Simulation summary

According to r²SCAN+rVV10, SrCaMgAs2 (No. 36) has a calculated density of 3.81 g cm⁻³, an E_hull (compound itself excluded from the hull) of -23 meV atom⁻¹ and a cohesive energy of 3.72 eV atom⁻¹.

According to r²SCAN+rVV10 with independent particles and HSE06's gap, InGaS3 (No. 169) has a Vd of 15.1, a difference in optical absorption threshold between polarizations of 0.08 eV, an ion-clamped dielectric constant within the independent-particle approximation (IPA) of 5.64, a photovoltaic efficiency limit for an absorber thickness of 500 nm of 2.1 % and a linear absorption coefficient at a wavelength of 589 nm of 0.00 per μm.

According to QSGW, marcasite-type RuTe2 has a minimum direct band gap (QSGW) of 1.77 eV.

At the an optimally tuned hybrid (PBE-based, with a spin-orbit correction) level, phenacite-type Ge3N4 shows a calculated optimally tuned hybrid-functional separation between the lowest direct gap and the fundamental gap of 0.00 eV.

At the r²SCAN, of the electrons alone, at long wavelengths level, Ca2Nb2O7 (No. 227) shows a n_max − n_min of 0.000 and a refractive index of 2.257. Experiment gives Ca2Nb2O7 (P21) a refractive index of 2.16 (single crystal, middle principal value).

At the r²SCAN level, Rb2Zn3O4 (No. 15) shows a calculated density of 5.14 g cm⁻³, an E_hull (compound itself excluded from the hull) of -29 meV atom⁻¹ and a cohesive energy of 3.46 eV atom⁻¹.

At the isotropic Eliashberg theory in r²SCAN level, HgIn4Te3 (No. 13) shows a superconducting critical temperature Tc from the isotropic Eliashberg equations of 2.1 K.

According to HSE, TlAc3O6 (No. 36) has a magnetic moment per atom of 0.00 μB per atom.

At the r²SCAN level, wurtzite GaN (No. 186) shows a band gap temperature coefficient near 300 K at fixed lattice (r2SCAN phonons) of -0.292 meV/K.

According to r²SCAN, harmonic, ThTi2O6 (No. 12) (element: Th) has a softest optical mode frequency at the Γ point (r2SCAN, negative for an unstable mode) of 114 1/cm, a r2SCAN wavenumber of the highest optical mode at Γ excluding the non-analytical term of 763 1/cm, an ω_min at cell-doubling q-points (r2SCAN, negative if imaginary) of 16 1/cm, a frequency of the most unstable phonon mode from r2SCAN (negative, or 0 if all modes are stable) of 0 1/cm, a maximum phonon frequency (r2SCAN) of 815 1/cm and a ⟨ωph⟩ (r2SCAN) of 360 1/cm. Experiment gives it a highest zone-centre phonon of 765 cm⁻¹ (brannerite (monoclinic), ceramic, Raman spectroscopy).

According to r²SCAN, Sc2SnSb (No. 63) has a smallest unscreened plasma frequency for any polarisation direction of 1.83 eV, a maximum plasma frequency over all directions of 3.41 eV, a plasma frequency along the a axis of 1.83 eV, a plasma frequency for light polarized along b of 2.22 eV, a c-axis plasma frequency of 3.41 eV and an rms Fermi velocity of 4.09 10⁵ m/s.

At the r²SCAN level, the hexagonal Ni2Si (11-20) surface (spin-unpolarized) shows a work function of 5.09 eV. Experimentally, Ni2Si (Pnma) has a work function of 4.94 eV.

At the r²SCAN0, of the electrons alone, at long wavelengths level, Ba2ZnTeO6 (Fm-3m) shows a n_max − n_min of 0.000 and a refractive index of 1.938.

According to strained cells' stresses (r²SCAN+rVV10), Tl3AgTe2 (No. 14) has an input longitudinal modulus for the AMSET calculation of 43 GPa.

According to r²SCAN, Ag2SO3 (P21/c) has a static dielectric constant ε0 of 9.5.

According to r²SCAN, Sc4Al2O (No. 139) has a visible light transmittance of a film 10 nm thick of 31 %, a quasi-static Q_LSPR (−ε1/ε2) at 633 nm of 0.05, an optical reflectivity at a wavelength of 633 nm of 52 %, a reflectance contrast between polarisations at 633 nm of 0 points, an average interband ε2 from 800 to 2500 nm of 35.2 and a volume-normalized absorption cross-section of a small spherical particle in water, averaged over λ = 700–1350 nm of 5.6 μm² per μm³.